Computed values

- trigonal CaZn7O8 (space group P3m1, trigonal): HSE calculated smallest valence-to-conduction band gap at the same k-point 2.819 eV
- cubic Rb2NaAlCl6 (space group Fm-3m, cubic): evGW0@r2SCAN calculated smallest valence-to-conduction band gap at the same k-point 7.737 eV, median ħω of optical transitions 13.79 eV
- Be2CdZn2Te5 (space group I-4m2): r2SCAN+D4 calculated smallest valence-to-conduction band gap at the same k-point 1.968 eV
- trigonal ScGaAl2N4 (space group P3m1, trigonal), at 1.5 GPa: HSE calculated smallest valence-to-conduction band gap at the same k-point 4.347 eV
- rhombohedral Cd7SeTe6 (space group R3m, rhombohedral): r²SCAN calculated smallest valence-to-conduction band gap at the same k-point 0.886 eV
- monoclinic TeSe2 (space group C2, monoclinic): HSE06+D3(BJ) calculated smallest valence-to-conduction band gap at the same k-point 1.296 eV
- orthorhombic ordered GaP0.8Sb0.2 (space group Imm2, orthorhombic), -0.5% biaxial strain in the (100) plane: mBEEF calculated smallest valence-to-conduction band gap at the same k-point 1.175 eV
- monoclinic Pb2Ge2PAs3 (space group C2, monoclinic): HSE (remark: doubtful) calculated smallest valence-to-conduction band gap at the same k-point 0.332 eV
- monoclinic In2PbBr2I2 (space group C2/m, monoclinic): HLE17 calculated smallest valence-to-conduction band gap at the same k-point 2.457 eV
- rhombohedral ZrS2 (space group R-3m, rhombohedral), at 1 GPa: HSE06+D3(BJ) calculated smallest valence-to-conduction band gap at the same k-point 2.196 eV
- triclinic Ag4Zn2Si2Se3S5 (space group P1, triclinic), +4.5% uniaxial strain along [100], other dimensions held: GW (G0W0 from r2SCAN) calculated smallest valence-to-conduction band gap at the same k-point 2.424 eV
- trigonal Cd3Mg5S6Se2 (space group P3m1, trigonal): HSE calculated smallest valence-to-conduction band gap at the same k-point 2.240 eV, orientationally averaged effective hole mass (harmonic average) 0.491 mₑ
- tetragonal Sr2MgBN3 (space group P4/mmm, tetragonal): HSE calculated smallest valence-to-conduction band gap at the same k-point 1.607 eV
- tetragonal ordered Sr0.5Ca0.5Te3 (space group P-4, tetragonal): HSE calculated smallest valence-to-conduction band gap at the same k-point 1.432 eV
- tetragonal Sr2SiO4 (space group I4/mmm, tetragonal): vdW-DF3-opt2 calculated smallest valence-to-conduction band gap at the same k-point 4.619 eV
- Zn5SSe4 (space group R3m), +2.4% biaxial strain in the (11-20) plane, other dimensions held: GW (G0W0 from PBEsol) calculated smallest valence-to-conduction band gap at the same k-point 2.151 eV; vs experimental value: ZnS0.2Se0.8 (P63mc): band gap = 2.84 eV (nanostructure, UV-vis absorption edge)